{"compound": "CsI4", "space_group": "P21/c", "system": "(001) surface, 20.4 Å film", "method": "DFT-HSE06", "ionisation energy [eV]": 6.08}
{"compound": "SbVS₄", "space_group": "No. 12", "method": "r2SCAN+D3(BJ)", "total magnetic moment per atom [μB per atom]": 0.29}
{"compound": "Sn₅CGe₄", "space_group": "No. 82", "method": "DFT-PBEsol", "cell volume per atom [Å^3/atom]": 25.4}
{"compound": "RhCo₈S₈", "space_group": "No. 139", "system": "Sn-for-Co substitution, 1-in-16 replacement", "method": "DFT-HSE06", "remark": "doubtful: the cell isn't fully relaxed", "near-Fermi-level density of states (DOS, window half-width ≈ 0.4 eV) [states/eV per atom]": 0.244}
{"compound": "V₃CrPt₄", "space_group": "No. 139", "method": "DFT (LDA)", "total magnetic moment per atom [μB per atom]": 0.07}
{"compound": "Ca₂Pd₆Si", "space_group": "No. 166", "method": "DFT-r2SCAN", "remark": "without LO-TO splitting", "highest-frequency Γ mode without LO–TO splitting [cm^-1]": 431}
{"compound": "Lu₅Ir₂", "space_group": "No. 15", "measured": "volume 23.72 Å³/atom (diffraction)", "method": "DFT-PBEsol", "cell volume per atom [Å^3/atom]": 23.5}
{"compound": "B11 TiAg", "space_group": "P4/nmm", "system": "Mn substituting for Ti, 1 in 16", "method": "DFT-HSE06", "remark": "doubtful: the cells may be in different spin or electronic states, so their differences needn't come from the stated change", "near-Fermi-level density of states (DOS, window half-width ≈ 0.4 eV) [states/eV per atom]": 0.342}
{"compound": "ZrSnSSe3", "space_group": "Pmn21", "system": "sheet, 1 layer", "method": "r2SCAN+D3(BJ)", "remark": "doubtful", "ionisation energy [eV]": 6.20}
{"compound": "In₃Ga₂Sn₂", "space_group": "No. 12", "system": "(100) face, thickness t = 15.3 Å", "method": "PBEsol+D3(BJ)", "remark": "doubtful", "near-Fermi-level density of states (DOS, window half-width ≈ 0.2 eV) [states/eV per atom]": 0.397}
{"compound": "Zn₄SSeTe₂", "space_group": "No. 160", "system": "Al-for-Zn substitution (next to 3 S and 1 Te), 1-in-16 replacement", "method": "PET-OMat-S (machine-learned potential)", "substitutional energy [eV]": 0.44}
{"compound": "SrPt₂In₃", "space_group": "No. 63", "system": "(110) face, thickness t = 20.2 Å", "method": "DFT-r2SCAN", "remark": "doubtful", "near-Fermi-level density of states (DOS, window half-width ≈ 0.2 eV) [states/eV per atom]": 0.372}
{"compound": "ordered In₀.₅Ga₀.₅S", "space_group": "No. 15", "method": "DFT-PBEsol", "ΔEf [eV/atom]": -0.56}
{"compound": "rock salt indium phosphide", "system": "Si-for-In substitution, 1-in-16 replacement", "method": "DFT-PBEsol", "substitutional energy [eV]": -0.05}
{"compound": "W₇Co₆", "space_group": "No. 166", "system": "(101̄1) face, thickness t = 4.1 Å", "method": "DFT-PBEsol", "γ_surf [J m-2]": 3.70}
{"compound": "Sc₃ZrPd₁₂", "space_group": "No. 123", "system": "Ti-for-Sc substitution (site 2 of 2), 1-in-6 replacement", "method": "DFT-r2SCAN", "unit cell dimension a [Å]": 3.971, "c-axis length [Å]": 15.86, "average bond length at the dopant site (12 nearest neighbors) [Å]": 2.775, "volume change per atom [%]": -0.772}
{"compound": "IrRh₂CoO₈", "space_group": "No. 65", "method": "DFT-r2SCAN", "near-Fermi-level density of states (DOS, window half-width ≈ 0.4 eV) [states/eV per atom]": 0.512}
{"compound": "Ti2PdSi2", "space_group": "P4/mbm", "system": "(100) surface, 12.4 Å film", "method": "optB86b-vdW", "work function [eV]": 3.92}
{"compound": "palladium triphosphide", "space_group": "No. 204", "system": "S-for-P substitution, 1-in-24 replacement", "method": "DFT-HSE06", "substitutional energy [eV]": 0.56}
{"compound": "Ag5Sn", "system": "(010) film, about 9 Å thick ({110} on the underlying cubic axes), with Au for the outermost Ag", "method": "DFT-HSE06", "computed energy gap [eV]": 0.00}
{"compound": "Y₂Nb₂C₃", "space_group": "No. 12", "method": "WC", "remark": "doubtful: it includes the strain energy of another functional's geometry", "ΔEf [eV/atom]": -0.57}
{"compound": "SnAs", "space_group": "P63/mmc", "system": "(10-10) surface, 13.7 Å film", "method": "DFT-r2SCAN", "near-Fermi-level density of states (DOS, window half-width ≈ 0.2 eV) [states/eV per atom]": 0.303}
{"compound": "gadolinium titanate pyrochlore", "system": "Hf-for-Ti substitution, 1-in-8 replacement", "method": "DFT-PBEsol", "unit cell dimension a [Å]": 10.18, "average bond length at the dopant site (6 nearest neighbors) [Å]": 2.063, "volume change per atom [%]": 1.738}
{"compound": "TiNi2", "space_group": "P63/mmc", "system": "Co substituting for Ni (site 1 of 2), 1 in 24", "method": "DFT-HSE06", "substitutional energy [eV]": 0.77}